Simulation summary

Compound & Space group & Case & Theory & Remark & Calculated band gap [eV] & experiment \\
\hline
V6GaAl5 & C2/m & - & DFT-PBEsol & - & 0.0 & - \\
ordered Ba0.5Sr0.5Hf0.5Zr0.5O3 & P2/m & at 4 GPa & HSE06@PBE & - & 5.2 & - \\
Sr2PbMgNb2O9 & P-3m1 & at 15 GPa & DFT-PBE & - & 3.1 & - \\
ordered Si0.5Sn0.5 & Cm & -1% uniaxial strain along [010] & DFT-PBE & - & 0.0 & - \\
ordered Ba1.5Sr0.5ZrO4 & Amm2 & - & HSE06@PBE & - & 5.1 & - \\
Ta2O5 & Pmmn & +3% biaxial strain in the (100) plane & DFT-PBEsol & - & 2.6 & Ta2O5 (phase not stated): band gap = 4.0 eV (n-type) \\
ScYN2 & C2 & - & r2SCANh & - & 1.0 & - \\
AgPb2Sn2 & Ccc2 & - & PBEsol+D3(BJ) & - & 0.0 & - \\
LiCaSb & P4/nmm & +2% biaxial strain in the (001) plane & DFT-PBE & - & 0.8 & - \\
HTaO3 & R-3c & - & mBJ & - & 3.8 & HTaO3 (phase not stated): optical gap = 4.7 eV (powder, described as N-doped, UV-vis diffuse reflectance) \\
ordered In0.5Al0.5SbN2 & P-4m2 & - & HSEsol & - & 0.0 & - \\
W2MoO9 & Cmmm & - & HSE06@PBE & - & 1.8 & - \\
AuBiZr2O6 & P4/mmm & - & DFT (LDA) & - & 0.0 & - \\
berlinite AlPO4 & P3221 & - & HSE06@PBE & - & 7.5 & AlPO4 (phase not stated): optical gap = 8.1 eV \\
Sr2ScBiO6 & C2/c & - & PBE0 & - & 4.2 & - \\
Li2CdSiO4 & C2/m & +2.4% biaxial strain in the (001) plane, other dimensions held & GLLB-SC & - & 4.5 & - \\
SnHf3Se2Te6 & P3m1 & - & HSEsol & - & 0.0 & - \\
ordered CdS0.875Se0.125 & P3m1 & - & vdW-DF2 & - & 0.4 & - \\
SnPtS2Se2 & - & 2D slab, +2.4% biaxial strain in its plane & hybrid DFT (HSE06) & doubtful: the k-points may have missed a band edge, or a crossing of bands & 1.7 & - \\
ordered Na0.5Li0.5Te & P63/mmc & - & hybrid DFT (HSE06) & - & 0.6 & - \\
ordered BaTi0.5Zr0.5O3 & P4/mmm & - & DFT (r2SCAN) & - & 2.7 & BaTi0.5Zr0.5O3 (alloy, Pm-3m): band gap = 3.3 eV (diffuse reflectance) \\
TiWN2 & Pmm2 & - & DFT-PBE & - & 0.0 & - \\
HfCoGe2Si2 & R3m & -3% biaxial strain in the (11-20) plane & DFT (r2SCAN) & - & 0.0 & - \\
ordered KTa0.5Nb0.5O3 & P4/mmm & - & GW (G0W0@PBE) & - & 2.7 & KTa0.5Nb0.5O3 (alloy): band gap = 3.6 eV \\
ordered In0.5Ga0.5As & Cm & Cm order with 44% unlike pairs & hybrid DFT (HSE06) & - & 0.6 & In0.5Ga0.5As (alloy, F-43m): band gap = 0.75 eV \\
ordered Si0.25Ge0.75 & P-4m2 & +2.4% biaxial strain in the (001) plane & hybrid DFT (HSE06) & - & 0.6 & - \\
SnCdS2 & Cm & - & LDA (VWN) & doubtful: the gap is so narrow that the bands may be crossed or inverted & 0.1 & - \\
SnO & Pmn21 & - & optB86b-vdW & - & 1.4 & SnO (P4/nmm): band gap = 0.7 eV (indirect, optical absorption) \\
VSiCSn & P3m1 & - & rev-vdW-DF2 & - & 0.0 & - \\
MnFeCoNi5 & Pmm2 & +2.4% biaxial strain in the (001) plane & DFT-PBE & - & 0.0 & - \\
SnGeSiS6 & Cc & at 3 GPa & DFT-PBE & - & 1.7 & - \\
LuYAl2O6 & P4/mmm & - & DFT-PBE & - & 3.0 & - \\